First-principles data

Calculations on SrSnP2O8 [C2/m, No. 12] with TASK yield a computed largest eigenvalue gap in the neighborhood of the Fermi level of 5.791 eV and a computed E_gap (HOMO-LUMO) of 5.791 eV. In experiments on SrSnP2O8 (phase not stated), the optical gap is 3.76 eV (UV absorption edge, UV-Vis absorption).
Calculations on CsRb3Au4 [R-3m, No. 166] with PBEsol yield a G_VRH of 8.39 GPa, a Young's modulus E in the Hill approximation of 21.40 GPa, a C11 of 28.82 GPa, a C12 of 10.29 GPa and a C13 of 8.56 GPa.
With PBEsol, we obtain for Mg3Y3IrPt2 [P-62m] a bulk elastic modulus of 94 GPa.
With PBEsol, we obtain for CeAu4Zn2 [I4/mmm, No. 139] a unit-cell parameter a of 6.904 angstrom and a c of 5.277 angstrom. When CeAu4Zn2 (I4/mmm) is measured, a = 6.996, c = 5.312 Å (single crystal, single-crystal X-ray diffraction).
With HSE06, we obtain for the (10-10) surface plane of ScAuSn [P6_3mc, No. 186] (d_slab = 3.9 Å) an E_vac − E_F of 4.3 eV.
Calculations on the Co(Ag) defect in B1 AgCl (1 out of 16) with r2SCAN yield a computed E_gap (HOMO-LUMO) of 0.000 eV.
Calculations on a (100) film of YScGa (about 8 Å thick (on the ordered crystal's own axes), with In for the outermost Ga) with PBEsol yield an electronic DOS in a window of about ±0.2 eV centered on the Fermi energy of 1.587 states/eV per atom.
Calculations on LaAu4 [I4/mmm, No. 139] with PBEsol yield a volume of 21 Å^3/atom.